HSE06@PBE run on In3TeSeS (Cm) finished: calculated lowest direct band-gap energy E_dir = 1.106 eV
r2SCANh run on In2GaAlP4 (R3m), at 1 GPa finished: calculated lowest direct band-gap energy E_dir = 1.825 eV
PBE run on Zr3TiO8 (C222) finished: calculated lowest direct band-gap energy E_dir = 2.841 eV
PW91 run on AlGa3P3As (R3m), -4.5% biaxial strain parallel to (11-20) finished: calculated lowest direct band-gap energy E_dir = 0.990 eV
B3LYP run on ZnCd3O4 (P-43m) finished: calculated lowest direct band-gap energy E_dir = 1.548 eV; vs experiment: ZnCd3O4 (alloy, Fm-3m): optical gap = 2.8 eV
PBE run on SiGeO4 (Cmmm), uniaxial [001] strain of +3%, laterally clamped finished: calculated lowest direct band-gap energy E_dir = 2.157 eV
GW (G0W0 from PBEsol) run on CsKHfF6 (P3m1), +2.4% biaxial strain in the (0001) plane finished: calculated lowest direct band-gap energy E_dir = 10.51 eV
PBE run on cubic TiPbO3 (Pm-3m) finished: calculated lowest direct band-gap energy E_dir = 1.708 eV
HSE06 run on Al2GeSiO7 (Cm) finished: calculated lowest direct band-gap energy E_dir = 5.359 eV
HSE06@PBE run on 4H-SiC, +0.75% biaxial strain parallel to (0001) finished: calculated lowest direct band-gap energy E_dir = 4.434 eV; vs experiment: unstrained SiC (cubic, F-43m): smallest direct gap = 6.0 eV (300 K)
HSE06+D3(BJ) run on NbScO4 (P-4m2) finished: calculated lowest direct band-gap energy E_dir = 3.590 eV; vs experiment: NbScO4 (monoclinic wolframite-type, P2/c): band gap = 4.8 eV (powder, UV-vis diffuse reflectance)
r2SCAN+rVV10 run on AlInN2 (Pmc21) finished: calculated lowest direct band-gap energy E_dir = 1.647 eV; vs experiment: Al0.5In0.5N (alloy, wurtzite, P63mc): optical gap = 2.56 eV (film, sputtered on sapphire, degenerate n-type 10^20-10^21 cm-3, Burstein-Moss shifted)
PBE+D3(BJ) run on Al2GaInO6 (Cm) finished: calculated lowest direct band-gap energy E_dir = 2.019 eV
HSE06@PBE run on SnCdO3 (C2/m), -2% biaxial strain parallel to (001) finished: calculated lowest direct band-gap energy E_dir = 2.102 eV; vs experiment: unstrained SnCdO3 (Pnma): band gap = 3.0 eV (powder)
HSE06 run on Bi3As3Te4Se2 (P3m1) (remark: doubtful: the step to a band edge, which was taken from another method's bands, may not hold here) finished: calculated lowest direct band-gap energy E_dir = 0.303 eV
LDA run on GaInS2, nanosheet, at the lattice parameters of InGaSe2 finished: calculated lowest direct band-gap energy E_dir = 1.464 eV
LDA run on PtTiS2Se2 (P2/m) (remark: doubtful: the gap is so narrow that the bands may be crossed or inverted) finished: calculated lowest direct band-gap energy E_dir = 0.171 eV
HSE06@PBE run on Al2GaBAs4 (Cm), uniaxial [100] strain of +2.4%, laterally clamped finished: calculated lowest direct band-gap energy E_dir = 0.909 eV
GW (G0W0 from PBE) run on body-centered tetragonal ZnO, +3% biaxial strain parallel to (001) finished: calculated lowest direct band-gap energy E_dir = 1.698 eV; vs experiment: unstrained ZnO (P63mc): band gap = 3.3 eV (298 K)
rev-vdW-DF2 run on PtZrS4 (P2/m), +0.75% biaxial strain parallel to (100) finished: calculated lowest direct band-gap energy E_dir = 0.832 eV
r2SCAN run on β-Si3N4, +2.4% biaxial strain parallel to (0001) finished: calculated lowest direct band-gap energy E_dir = 4.973 eV; vs experiment: unstrained Si3N4 (c (cubic), Fd-3m): band gap = 4.8 eV
PBEsol run on SnZrSr2O6 (I4/m), uniaxial strain ∥ [001]: +1.6% finished: calculated lowest direct band-gap energy E_dir = 4.012 eV
GW (G0W0 from PBEsol) run on Hf2SnGeO8 (P2/m) finished: calculated lowest direct band-gap energy E_dir = 3.708 eV
HSE06@PBE run on R-Nb2O5 (C2/m), +1% uniaxial strain along [010] finished: calculated lowest direct band-gap energy E_dir = 4.862 eV; vs experiment: unstrained Nb2O5 (orthorhombic, Pbam): band gap = 3.5 eV
r2SCAN+rVV10 run on MoWO6 (Pmn21), +1% biaxial strain parallel to (010) finished: calculated lowest direct band-gap energy E_dir = 2.722 eV
HSEsol run on Bi2Br2ClI3, sheet finished: calculated lowest direct band-gap energy E_dir = 3.521 eV
PBE0@PBE run on AlIn3O6 (R3) finished: calculated lowest direct band-gap energy E_dir = 3.865 eV
LDA run on Sn2CuSbBr8 (P4mm) finished: calculated lowest direct band-gap energy E_dir = 0.512 eV
r2SCAN run on MgFe2O4 (I41/amd) finished: calculated lowest direct band-gap energy E_dir = 0.855 eV
PBE run on GeZr3O8 (P-4m2) finished: calculated lowest direct band-gap energy E_dir = 1.068 eV
vdW-DF-C09 run on SnTi2PbO6 (R32) finished: calculated lowest direct band-gap energy E_dir = 1.161 eV
HSE06 run on ScInAlN3 (P3m1), -3% uniaxial strain along [1-100] finished: calculated lowest direct band-gap energy E_dir = 3.370 eV